First-principles data

LaRb₂S₄Sc (P2/m); DFT-HSE06; theoretical smallest direct gap 3.006 eV
Hf₂N₂S (Immm), using the Hf₂N₂Se cell parameters; DFT-HSE06; theoretical smallest direct gap 3.224 eV
Ni₃Si₃Ti₂Zr (P3m1), +3% biaxial strain in (0001), no Poisson relaxation; DFT (LDA); theoretical smallest direct gap 0.955 eV
AlSeCl7 (P1); HSE06+D3(BJ); theoretical smallest direct gap 4.119 eV
BiCdCl₆In (P312); DFT-PBEsol; theoretical smallest direct gap 2.832 eV
CdPb₄Te₅ (I4/mmm); DFT-r2SCAN; theoretical smallest direct gap 1.123 eV
ordered MgS₀.₅Se₀.₅ (P4̄m2), (100) plane strained biaxially by +0.5%; DFT-HSE06; theoretical smallest direct gap 3.796 eV
BiAsO4 (I41/a); DFT-r2SCAN; theoretical smallest direct gap 3.624 eV
HgPbS₂ (P4̄m2), P = 1 GPa; N12; theoretical smallest direct gap 1.184 eV
AtBiS (P2₁/m), uniaxially strained by +1.5% along [100]; DFT-PBEsol; theoretical smallest direct gap 1.438 eV
BeCN₂ (I4̄2d); evGW0@PBEsol; theoretical smallest direct gap 7.053 eV
RbIO₃ (rubidium iodate) (Pmn2₁); DFT-HSE06; theoretical smallest direct gap 4.112 eV [experiment: RbIO3 (R3m): band gap = 4.0 eV (powder)]
LiLa2NbO6 (P21/c); optB86b-vdW; theoretical smallest direct gap 3.645 eV
Mo₂Se₂Te₄W (P6̄m2), (0001) plane strained biaxially by -4.5%; DFT-HSE06; theoretical smallest direct gap 1.395 eV
zinc-blende Si₀.₅Ge₀.₅, uniaxially strained by +1.5% along [110]; DFT (LDA); theoretical smallest direct gap 1.277 eV
HfO₈Si₃ (C2/m); DFT (LDA); theoretical smallest direct gap 3.273 eV
ordered Sn₀.₂₅Si₀.₂₅Ge₀.₅ (P4̄m2), P = 2 GPa; DFT-HSE06; theoretical smallest direct gap 0.869 eV
Br₃Mg₃P (Pm), using the Mg₃PCl₃ cell parameters; HSE03; theoretical smallest direct gap 2.692 eV
N₂SiSr (Cmce), using the BaSiN₂ cell parameters; r2SCAN0; theoretical smallest direct gap 4.482 eV [experiment: unstrained N2SiSr (P21/c): band gap = 4.2 eV (powder, diffuse reflectance)]
Li₃PSSe₃ (Cm); DFT-HSE06; theoretical smallest direct gap 3.120 eV; reciprocal of the direction-averaged inverse hole effective mass 1.072 m_0
CdCu₂GeTe₄ (I4̄2m), uniaxially strained by -0.8% along [001]; GW (G0W0 from HSE06); theoretical smallest direct gap 0.640 eV
AsOYZn (P4/nmm), using the YZnPO cell parameters; evGW0@r2SCAN; theoretical smallest direct gap 1.850 eV [experiment: unstrained AsOYZn (P4/nmm): band gap = 1.9 eV (optical)]
CaP₂Zn₂ (P3̄m1); RS-DDH; theoretical smallest direct gap 1.692 eV
AuCaF₅ (P1̄), (001) plane strained biaxially by -0.5%; DD-RSH-CAM; theoretical smallest direct gap 8.961 eV
Bi₂OSr₄ (I4/mmm), using the Ca₄Bi₂O cell parameters; vdW-DF3-opt1; theoretical smallest direct gap 0.647 eV
ordered AlP₀.₅Sb₀.₅ (P4̄m2), (110) plane strained biaxially by -1%; B3LYP; theoretical smallest direct gap 1.856 eV
chalcopyrite magnesium silicon nitride, (001) plane strained biaxially by +3%; DFT-r2SCAN; theoretical smallest direct gap 4.282 eV [experiment: MgSiN2 (Pna21): smallest direct gap = 6.35 eV (film, optical transmittance)]
ordered In₀.₂₅Ga₀.₇₅N (Pm); GW (G0W0 from r2SCAN); theoretical smallest direct gap 2.205 eV [experiment: In0.25Ga0.75N (alloy, wurtzite, P63mc): band gap = 2.71 eV (film, spectroscopic ellipsometry)]
ordered Na₀.₅Li₀.₅TaS₂ (P3̄m1), (0001) plane strained biaxially by -0.5%; mBEEF; theoretical smallest direct gap 1.732 eV
Ag₂BaS₃SeSi (P1); DFT (LDA); theoretical smallest direct gap 1.092 eV
F₇K₃Zn₂ (I4/mmm), (100) plane strained biaxially by +0.8%; DFT-HSE06; theoretical smallest direct gap 7.912 eV
AuGaS₂ (I4̄2d), using the AgGaS₂ cell parameters; rSCAN; theoretical smallest direct gap 0.328 eV